First-principles data

formula, symmetry, system, method, remark, result, lab value
orthorhombic ZrBi intermetallic, Cmcm, -, DFT (r2SCAN), -, mass density 9.83 g/cm³; E_hull (compound itself excluded from the hull) -58 meV/atom; atomisation energy per atom 4.46 eV/atom; total DOS at the Fermi energy 0.62 per eV per atom, -
"GaN channel strained by −2.4% with In in its plane 3, covered by nine aluminum nitride planes and then TiN", -, -, DFT (PBEsol), planes in order from the GaN, sheet carrier density ns 19.1 10¹²/cm²; average barrier height 1.94 eV; buckling of the flattest nitride plane 0.60 angstrom; two-dimensional electron gas (2DEG) depth 5.76 angstrom; intersubband energy separation ΔE 1.18 eV, -
hexagonal LaPd2Ga3 intermetallic, P6/mmm, -, DFT (r2SCAN), -, ΔEf -0.80 eV/atom, -
CsCl-type RhGa, -, -, DFT (r2SCAN), -, average volume per atom 13.5 Å³/atom, volume 13.55 Å³/atom (diffraction)
cubic Ca3SbO, Pm-3m, (110) face, DFT (PBE), -, E_vac − EF 2.94 eV, -
"Si: silicon with 2 P added and 1 Si removed, structure 5d34e1", -, -, our DFT code (PBEsol), -, energy relative to the initial configuration 0.13 eV, -
Er5Pt3, P63/mcm, (0001) surface, DFT (r2SCAN), -, γ_surf 1.02 J m⁻², -
hexagonal KCuTe (potassium copper telluride), P-6m2, -, "the study of doping limits (r2SCAN+rVV10, against HSE06's band edges)", -, p-type dopability limit above the valence band edge -1.29 eV; n-type doping limit below the conduction band minimum 1.16 eV, -
RbAcS2, R-3m, P on S's site, "the study of a defect (r2SCAN, against HSE06's band edges)", -, emission peak energy 1.34 eV; classical capture barrier 0.72 eV, -
orthorhombic YTaON2, Ama2, -, DFT (r2SCAN), -, average volume per atom 12.1 Å³/atom, -
TlNb6S8, P-3, -, DFT (r2SCAN), -, mass density 6.11 g/cm³; E_hull (compound itself excluded from the hull) -5 meV/atom; atomisation energy per atom 5.51 eV/atom; total DOS at the Fermi energy 0.20 per eV per atom, -
Pb2OS, P4/nmm, -, r2SCAN+rVV10, -, mass density 7.92 g/cm³; E_hull (compound itself excluded from the hull) 58 meV/atom; atomisation energy per atom 3.95 eV/atom, -
tetragonal LuRuSi (lutetium ruthenium silicide), P4/nmm, -, DFT (r2SCAN), -, ΔEf -0.86 eV/atom, -
"SnSe (dopant: Na, doping density: 10^19.6/cm³, growth: 500 °C at anion share 1)", -, -, VASP (PBEsol with hybrid band edges), -, common logarithm of the number of holes per cubic centimeter 19.61; log10 of the solubility limit in cm⁻³ 20.05; dopant supersaturation -0.161 eV, -
tetragonal ScInS3 (scandium indium sulfide), I41/amd, -, DFT (r2SCAN), -, average volume per atom 23.4 Å³/atom, -
ErNiIn2, Cmcm, -, DFT (r2SCAN), 4f moments left out, magnetization M 0.00 μ_B/atom, -
BaSi7N10, Pc, -, DFT (r2SCAN), -, calculated E_gap 4.48 eV, -
trigonal Rb2Al2As2O7, P-3m1, -, DFT (r2SCAN), -, ΔEf -2.32 eV/atom, -
orthorhombic CaInI3 (calcium indium iodide), Cmcm, -, hybrid DFT (HSE06), -, calculated direct gap Eg^dir 3.84 eV; mass density 4.35 g/cm³, -
tetragonal La2NiSb4 (lanthanum nickel antimonide), P-4m2, -, DFT (r2SCAN), -, ΔEf -0.94 eV/atom, -
orthorhombic Yb8Si11 (ytterbium silicide), Imm2, (011) face, r2SCAN+rVV10, -, γ_surf 1.31 J m⁻², -
LaCu2P2, P4/nmm, -, DFT (r2SCAN), -, ΔEf -0.81 eV/atom, -
cubic NdRh3B (neodymium rhodium boride), Pm-3m, -, DFT (r2SCAN), -, mass density 10.18 g/cm³; E_hull (compound itself excluded from the hull) -47 meV/atom; total DOS at the Fermi energy 0.55 per eV per atom, -
"WSe2, doped with 10^20.65 cm⁻³ Nb, grown at 600 °C with anion share 0.6 and 10^−3.5 bar of hydrogen, annealed at 600 °C", -, -, our DFT code (r2SCAN), an upper limit, log₁₀ of the charge carried by compensating defects in e per cm³ 12, -
monoclinic PbSnP2S6, P21, (10-1) face, "HSE06, with the vacuum from r2SCAN+rVV10", -, IP (HSE06) 5.93 eV; HSE06 electron affinity of the most stable surface 3.51 eV, -
Na2PbF6, R-3, (0001) surface, r2SCAN+rVV10, -, E_vac − E_VBM (semilocal DFT) 9.96 eV; electron affinity (semilocal DFT) 5.97 eV, -
Rb3LuBr6, P21/c, -, r2SCAN+rVV10, -, magnetization M 0.00 μ_B/atom, -
orthorhombic BaNiAs (barium nickel arsenide), Pnma, -, DFT (PBEsol), -, average volume per atom 23.5 Å³/atom, -
tetragonal ThIrSi3 (thorium iridium silicide), I4mm, (100) face, r2SCAN+rVV10, -, E_vac − EF 4.09 eV, -
monoclinic HfZr2 intermetallic, C2/m, (11-2) face, DFT (r2SCAN), -, E_vac − EF 3.20 eV, -
trigonal SrGaGeH, P3m1, -, DFT (r2SCAN), -, average volume per atom 19.2 Å³/atom, -
Cu3Au-type Pt3Sn, -, -, r2SCAN+rVV10, -, ΔEf -0.41 eV/atom, "formation enthalpy -200 kJ/mol (give or take 0.022, at 298 K, by direct calorimetry)"